Simulation summary

- beta-trigermanium tetranitride: HSE06 theoretical band-gap energy 3.70 eV
- magnesium mercury zinc selenide Mg₂HgZn₂Se₅ [I4̄m2, tetragonal]: HSE06 theoretical band-gap energy 1.92 eV
- Ru2Ge3 [Pbcn]: DD-r²SCANH with spin-orbit coupling theoretical band-gap energy 0.70 eV; vs lab value: band gap = 0.52 eV (low-temperature, thermal gap)
- Zn3BeTe4 [I-42m]: DD-r²SCANH with spin-orbit coupling theoretical band-gap energy 2.71 eV
- rubidium mercury tin sulfide Rb₂HgSnS₄ [C2, monoclinic]: r²SCAN+rVV10 theoretical band-gap energy 2.26 eV
- cadmium gallium oxide CdGa₄O₇ [C2/c, monoclinic]: HSE06 theoretical band-gap energy 3.78 eV
- Al2 Si1 Te1 [I4̄2d, tetragonal]: HSE06 theoretical band-gap energy 1.59 eV
- Hf₃Cu₄Ga₄ intermetallic [Immm, orthorhombic]: r²SCAN theoretical band-gap energy 0.00 eV
- TlLaS2 [R-3m]: HSE06 theoretical band-gap energy 2.58 eV
- Ho₂Pd₆Be intermetallic [Fm3̄m, cubic]: r²SCAN (remark: 4f levels left out) theoretical band-gap energy 0.00 eV
- Gd3AlO6 [Cmc21]: HSE06 theoretical band-gap energy 5.81 eV
- Ag2 Cd1 S3 Si1 Te1 [Cm, monoclinic]: B3LYP theoretical band-gap energy 1.71 eV
- BaSiO₃ (barium metasilicate) [I4₁/a, tetragonal]: HSE06 theoretical band-gap energy 4.19 eV
- strontium zinc oxide SrZn₂O₃ [Immm, orthorhombic]: HSE06 theoretical band-gap energy 2.98 eV
- Br1 Se1 V1 [I4̄m2, tetragonal]: HSE06 theoretical band-gap energy 1.50 eV
- chalcopyrite magnesium germanium diarsenide: evGW0 theoretical band-gap energy 1.79 eV
- ferroelectric lithium metaniobate [R3c, rhombohedral]: HSE06 theoretical band-gap energy 5.13 eV; vs lab value: band gap = 4.0 eV (trigonal)
- As1 Cl4 Cs1 [P2₁/c, monoclinic]: HSE06 theoretical band-gap energy 4.49 eV
- cadmium beryllium sulfide Cd₄BeS₅ [I4̄, tetragonal]: HSE06 theoretical band-gap energy 2.59 eV
- La2CrO6 [C2/c]: r²SCAN theoretical band-gap energy 2.26 eV; vs lab value: band gap = 2.39 eV (powder, diffuse reflectance absorption edge)
- scandium copper sulfide Sc₂CuS [Cmcm, orthorhombic]: HSE06 theoretical band-gap energy 0.00 eV
- Al3 As2 Cu1 Se2 [P4̄m2, tetragonal]: DD-RSH-CAM with spin-orbit coupling theoretical band-gap energy 2.36 eV
- Pt3S2 [R32]: r²SCAN theoretical band-gap energy 0.00 eV
- lithium tin oxide Li₄Sn₃O₈ [R3̄m, rhombohedral]: HSE06 theoretical band-gap energy 4.49 eV
- lanthanum tin oxide La₂SnO₅ [P2₁/c, monoclinic]: HSE06 theoretical band-gap energy 3.38 eV
- thortveitite-type cadmium diarsenate [C2/m, monoclinic], start: r²SCAN: GW (G₀W₀@r²SCAN) theoretical band-gap energy 4.47 eV
- cesium magnesium tin telluride Cs₂MgSnTe₄ [I4̄2m, tetragonal]: r²SCAN theoretical band-gap energy 1.50 eV
- GeSb₂Te₄ (GST-124) [R3̄m, rhombohedral]: HSE06+D3 (remark: without spin-orbit coupling) theoretical band-gap energy 0.18 eV
- nickel aluminum germanide Ni₂AlGe₃ [C222₁, orthorhombic]: r²SCAN theoretical band-gap energy 0.00 eV
- scandium telluride ScTe₃ [P2₁/m, monoclinic]: HSE06 theoretical band-gap energy 0.00 eV
- MnPtSb [F-43m]: r²SCAN theoretical band-gap energy 0.00 eV
- potassium praseodymium telluride KPrTe₂ [R3̄m, rhombohedral]: HSE06 (remark: 4f levels left out) theoretical band-gap energy 1.93 eV